Computed values

| formula | symmetry | case | theory | remark | result | experiment |
|---|---|---|---|---|---|---|
| hexagonal diamond Sn | P63/mmc | -3% biaxial strain in the (11-20) plane | r2SCAN | - | density of states within about 0.2 eV of the Fermi level 0.034 states/eV per atom; energy relative to the unstrained cell 18.97 meV/atom; mean in-plane stress, positive in tension -2.903 GPa | - |
| CuNiRu | Fmm2, no. 42 | same cell size and shape as CoNiCu | LDA | - | density of states within about 0.2 eV of the Fermi level 1.236 states/eV per atom; mean Fermi velocity 2.888 10⁵ m/s | - |
| ordered GaTe0.5S0.5 | R-3m, no. 166 | - | PW91 | - | density of states within about 0.2 eV of the Fermi level 0.423 states/eV per atom; mean Fermi velocity 8.462 10⁵ m/s | - |
| HfVP2 | Imm2 | - | PBE | - | density of states within about 0.2 eV of the Fermi level 0.743 states/eV per atom; mean Fermi velocity 2.105 10⁵ m/s; spin polarisation near the Fermi level -24.33 %; largest spin moment on one atom 0.365 μB | - |
| VTi4C5 | R-3m, no. 166 | - | PBEsol | - | density of states within about 0.2 eV of the Fermi level 0.262 states/eV per atom | - |
| CdSnTe2 | R-3m, no. 166 | - | PBEsol | - | density of states within about 0.2 eV of the Fermi level 0.271 states/eV per atom; mean Fermi velocity 6.537 10⁵ m/s | - |
| Ba2InVO6 | P4/mmm | on the lattice of Ba2InNbO6 | r2SCAN | - | density of states within about 0.2 eV of the Fermi level 0.093 states/eV per atom | - |
| CdSiSeTe2 | R3m | -3.6% biaxial strain in the (0001) plane, other dimensions held | rVV10 | doubtful: the k-mesh, or the interpolation on it, may be too coarse | density of states within about 0.2 eV of the Fermi level 0.443 states/eV per atom | - |
| Co3PdPt2 | P3m1 | - | revPBE | - | density of states within about 0.2 eV of the Fermi level 1.013 states/eV per atom; spin polarisation near the Fermi level -64.03 %; largest spin moment on one atom 1.986 μB | - |
| SbNbS4 | Cm, no. 8 | - | PBE+D3(BJ) | - | density of states within about 0.2 eV of the Fermi level 0.241 states/eV per atom | - |
| CrZrN2 | P4/mmm, no. 123 | - | PBEsol | - | density of states within about 0.2 eV of the Fermi level 0.352 states/eV per atom; mean Fermi velocity 5.803 10⁵ m/s; spin polarisation near the Fermi level 16.22 %; shear modulus (Hill average) 155.2 GPa; Young's modulus (Hill average) 384.5 GPa; elastic constant C11 470.7 GPa | - |
| InTe | Fm-3m | -0.5% biaxial strain in the (001) plane | revPBE | - | density of states within about 0.2 eV of the Fermi level 0.427 states/eV per atom | - |
| rock-salt ZrN | - | (001)-plane biaxial strain: +1.6% | LDA | - | density of states within about 0.2 eV of the Fermi level 0.337 states/eV per atom; mean Fermi velocity 9.985 10⁵ m/s | - |
| GeSiCSn | Cm | -0.75% biaxial strain in the (100) plane | PBE | - | density of states within about 0.2 eV of the Fermi level 0.314 states/eV per atom; energy relative to the unstrained cell 0.988 meV/atom; mean in-plane stress, positive in tension -0.982 GPa | - |
| HfTi3CN3 | Amm2, no. 38 | (100)-plane biaxial strain: +2.25% | vdW-DF-C09 | - | density of states within about 0.2 eV of the Fermi level 0.361 states/eV per atom; energy relative to the unstrained cell 17.80 meV/atom; mean in-plane stress, positive in tension 12.08 GPa | - |
| ordered PdGe0.25Si0.75 | Pm, no. 6 | +3.6% (001) biaxial strain, out-of-plane dimension fixed | PBEsol | - | density of states within about 0.2 eV of the Fermi level 0.247 states/eV per atom; energy relative to the unstrained cell 38.20 meV/atom; mean in-plane stress, positive in tension 10.46 GPa | - |
| WP | P6_3mc, no. 186 | - | LDA | - | density of states within about 0.2 eV of the Fermi level 0.653 states/eV per atom; mean Fermi velocity 4.468 10⁵ m/s | - |
| RhO2 | - | isolated sheet, in-plane strain: +1%, biaxial | PBE | - | density of states within about 0.2 eV of the Fermi level 1.000 states/eV per atom; energy relative to the unstrained cell 2.935 meV/atom; mean in-plane stress, positive in tension 1.736 N/m | - |
| TiS2 | P-3m1, no. 164 | - | MS2 | - | density of states within about 0.2 eV of the Fermi level 0.087 states/eV per atom | - |
| TaTe2 | P6_3/mmc, no. 194 | - | PBE+D3(BJ) | - | density of states within about 0.2 eV of the Fermi level 0.760 states/eV per atom | - |
| fcc Co | - | - | PBE | - | density of states within about 0.2 eV of the Fermi level 1.179 states/eV per atom; mean Fermi velocity 3.719 10⁵ m/s; spin polarisation near the Fermi level -73.54 %; shear modulus (Hill average) 104.3 GPa; Young's modulus (Hill average) 269.6 GPa; elastic constant C11 298.9 GPa | Young's modulus = 199.7 GPa (β (fcc), 298 K), C11 = 225 GPa (298 K); Co (P63/mmc): shear modulus = 75 GPa |
| CoRh | P-6m2, no. 187 | - | WC+SOC | - | density of states within about 0.2 eV of the Fermi level 1.223 states/eV per atom; mean Fermi velocity 2.983 10⁵ m/s; largest spin moment on one atom 1.913 μB | - |
| Ga | Cmce, no. 64 | - | PBEsol | - | density of states within about 0.2 eV of the Fermi level 0.208 states/eV per atom; energy relative to the I-43d structure 6.67 meV/atom | - |
| Nb2C | P-3m1, no. 164 | same cell size and shape as Sc2C | r2SCAN | - | density of states within about 0.2 eV of the Fermi level 0.799 states/eV per atom; mean Fermi velocity 2.319 10⁵ m/s | - |
| VNbTaC2 | R3m, no. 160 | uniaxial [0001] strain of +1.5% | RPBE+SOC | - | density of states within about 0.2 eV of the Fermi level 0.418 states/eV per atom | - |
| NiSi2 | Fm-3m | - | vdW-DF-C09 | - | density of states within about 0.2 eV of the Fermi level 0.291 states/eV per atom; mean Fermi velocity 6.923 10⁵ m/s | - |
| GaGe3 | Fm-3m, no. 225 | - | revPBE | doubtful | density of states within about 0.2 eV of the Fermi level 0.572 states/eV per atom; mean Fermi velocity 9.742 10⁵ m/s | - |
| hcp Al | P63/mmc | started as hcp | LDA | - | density of states within about 0.2 eV of the Fermi level 0.410 states/eV per atom; mean Fermi velocity 15.21 10⁵ m/s | - |
| GaFe3Mn3Ge | P4mm, no. 99 | (001)-plane biaxial strain: +2.25% | WC | - | density of states within about 0.2 eV of the Fermi level 0.826 states/eV per atom; spin polarisation near the Fermi level 18.57 %; largest spin moment on one atom 2.163 μB | - |
| Sn2NbS6 | P-3m1, no. 164 | 3 GPa | PBEsol | - | density of states within about 0.2 eV of the Fermi level 0.256 states/eV per atom | - |
| CuNi | Pm-3m, no. 221 | 12 GPa | PW91 | doubtful | density of states within about 0.2 eV of the Fermi level 1.222 states/eV per atom | - |
| InBAs2 | R3m, no. 160 | - | LDA | - | density of states within about 0.2 eV of the Fermi level 0.131 states/eV per atom | - |